{"formula": "GeSiO₄", "sg": "P2₁/c", "case": "(010) face, d_slab = 6.6 Å", "xc": "PBE0+D3(BJ)", "CBM depth below vacuum [eV]": 4.75}
{"formula": "epsilon-gallium selenide", "case": "two-dimensional structure, 2-layer slab", "xc": "LDA", "CBM depth below vacuum [eV]": 4.07, "expt.": "GaSe (phase not stated): electron affinity 3.35 eV"}
{"formula": "Mo₃WS₄Te₄", "case": "two-dimensional structure", "xc": "PBE0@PBE", "remark": "doubtful", "CBM depth below vacuum [eV]": 4.17}
{"formula": "orthorhombic silver indium sulfide", "case": "(010) face, d_slab = 12.3 Å", "xc": "WC", "CBM depth below vacuum [eV]": 4.82}
{"formula": "calcium cyanamide", "sg": "R3̄m", "case": "(112̄0) face, d_slab = 3.7 Å", "xc": "HSE06@PBE", "CBM depth below vacuum [eV]": 1.64}
{"formula": "Ga₂In₃As₅", "sg": "R3m", "case": "(112̄0) face, d_slab = 8.4 Å", "xc": "PBEsol", "CBM depth below vacuum [eV]": 3.98}
{"formula": "InGa4AlN6", "sg": "Cm", "case": "(010) surface, 9.8 Å film", "xc": "r2SCAN", "CBM depth below vacuum [eV]": 4.12}
{"formula": "Sc₂GaN₃", "sg": "P3̄m1", "case": "(101̄0) face, d_slab = 5.4 Å", "xc": "PBE", "CBM depth below vacuum [eV]": 3.20}
{"formula": "tin diselenide", "case": "two-dimensional structure", "xc": "RPBE+D3", "CBM depth below vacuum [eV]": 5.11}
{"formula": "Zn₃SSe₂", "sg": "Cmc2₁", "case": "(100) face, d_slab = 17.6 Å", "xc": "LDA", "CBM depth below vacuum [eV]": 4.22}
{"formula": "Be₃HgS₂Se₂", "sg": "R3m", "case": "(112̄0) face, d_slab = 9.1 Å", "xc": "PBEsol", "CBM depth below vacuum [eV]": 3.93}
{"formula": "zinc blende ZnS", "case": "(110) face, d_slab = 7.6 Å", "xc": "PBEsol", "CBM depth below vacuum [eV]": 3.60, "expt.": "electron affinity 3.8 eV ((110) face, photoemission ionisation energy minus band gap)"}
{"formula": "TiO2", "sg": "P6222", "case": "(10-11) surface, 7.8 Å film", "xc": "PBE", "CBM depth below vacuum [eV]": 4.48, "expt.": "TiO2 (phase not stated): electron affinity 4.1 eV (from conduction band minimum versus vacuum)"}
{"formula": "HfSSe", "case": "two-dimensional structure", "xc": "PBEsol", "CBM depth below vacuum [eV]": 5.08}
{"formula": "tetragonal BaO2", "sg": "I4/mmm", "case": "(001) surface, 6.9 Å film", "xc": "r2SCAN", "CBM depth below vacuum [eV]": 1.63}
{"formula": "CdSn₂O₃", "sg": "C2/m", "case": "(100) face, d_slab = 4.6 Å", "xc": "PBE", "CBM depth below vacuum [eV]": 3.40}